Simulation summary

Within HSE, 4H-SiC (uniaxially strained by +1.6% along [1-100]) is found to have a calculated smallest direct gap of 4.341 eV. Experiment gives unstrained SiC (cubic, F-43m) a smallest direct gap of 6.0 eV (300 K).
A free-standing 2D crystal of SnSiS2Se2 (isotropic in-plane strain of +1.2%) was studied in GGA-PBEsol, where its calculated smallest direct gap equals 0.611 eV.
Within GGA-PBE, rhombohedral NaAsF4 [R-3m] is found to have a calculated smallest direct gap of 3.894 eV.
trigonal ordered In0.25Ga0.75N [P3m1] (+1% (0001) biaxial strain, out-of-plane dimension fixed) was studied in GW (G0W0@PBE), where its calculated smallest direct gap equals 1.164 eV. When In0.25Ga0.75N (alloy, wurtzite, P63mc) is measured, the band gap is 2.71 eV (film, spectroscopic ellipsometry).
Within HSE06@PBE, orthorhombic Ga3AlAs2Sb2 [Pmm2] is found to have a calculated smallest direct gap of 0.755 eV.
Within HSE06@PBE, zinc-blende GaAs [F-43m] is found to have a calculated smallest direct gap of 0.865 eV. Experimentally, GaAs (F-43m) has a band gap of 1.35 eV (cubic).
Within GGA-PBE, MgZn4O5 [R3m] (+1.5% biaxial strain in the (0001) plane) is found to have a calculated smallest direct gap of 0.909 eV. As measured, Zn0.8Mg0.2O (alloy, Fm-3m) has a smallest direct gap of 4.73 eV (film, abstract says band gap).
Within PBEsol0, wurtzite HgTe (remark: doubtful: the k-mesh, or the interpolation on it, may be too coarse) is found to have a calculated smallest direct gap of 0.617 eV. Measurements on HgTe (zincblende, F-43m) find a band gap of 0.0 eV (298 K, zero-gap, direct).